Computed values

Crystal, Symmetry, Case, Method, Remark, Result
ZnMoTeO6, P2_12_12, -, hybrid DFT (HSE06), -, computed E_g (direct) 4.29 eV
GdLuOsPt, F-43m, -, DFT (r2SCAN), -, formation energy from the elements -0.68 eV/atom
K10O(O2)4, C2/m, -, DFT-PBE, -, V/N 20.4 Å³/atom
Pb(OH)3, P1, -, DFT (r2SCAN), -, V/N 10.4 Å³/atom
SrSmAl8, P4/mmm, -, "the Hubbard-I limit (on PBEsol, with multiplets scaled to measurement)", -, energy of the unoccupied 4f level above the Fermi level 0.40 eV; lanthanide valence in the Hubbard-I approximation 3
Cs2AgVS4, Fddd, -, DFT (r2SCAN), -, formation energy from the elements -1.17 eV/atom
GdAuIn, P-62m, -, DFT (r2SCAN), -, bulk modulus B_0 90 GPa
PdBrCl, Pc, -, hybrid DFT (HSE06), -, computed E_g (direct) 2.14 eV
Na2CuAlAs2, Ibam, -, hybrid DFT (HSE06), -, computed bandgap 1.45 eV
Hf3Co4Si4, Immm, -, DFT-PBE, -, bulk modulus B_0 186 GPa
CsTaO3, Pm-3m, -, r²SCANh, -, formation energy from the elements -2.61 eV/atom
Nd3Cu3As4, I-43d, -, r²SCAN+rVV10, 4f levels left out, computed E_g (direct) 0.66 eV
Hg2ZnWO6, R-3, -, hybrid DFT (HSE06), -, computed E_g (direct) 2.78 eV
Li2SrEuF6, Fm-3m, -, DFT (r2SCAN), -, density ρ 5.48 g/cm^3; E_compound − E_competing phases 40 meV per atom; cohesion energy 4.97 eV/atom
TlZnBr3, Pm-3m, -, HSE06 with spin-orbit coupling, -, computed bandgap 1.41 eV
Be4ReN5, I-4, -, hybrid DFT (HSE06), -, computed E_g (direct) 3.16 eV
SrPd2Zn2, I4/mmm, -, r²SCAN+rVV10, -, V/N 19.2 Å³/atom
EuLuCuS3, Cmcm, -, DFT (r2SCAN), -, V/N 20.5 Å³/atom
filled skutterudite ThFe4P12, -, -, DFT (r2SCAN), -, computed bandgap 0.78 eV
Gd2NiSiI, P6_3mc, -, r²SCAN+rVV10, -, V/N 23.6 Å³/atom
SnO·2H2O, Cmc2_1, -, hybrid DFT (HSE06), -, computed bandgap 3.52 eV
K2FeO3, Cmcm, -, r²SCAN+U, -, density ρ 3.30 g/cm^3
LuAuSi, P63mc, no spin, DFT (r2SCAN), -, formation energy from the elements -0.82 eV/atom
double perovskite Ba2CoWO6, -, -, PBEsol+U+V, -, mean Hubbard parameter U from linear-response calculations 7.91 eV; mean extended Hubbard parameter V for metal–ligand pairs (linear response) 1.03 eV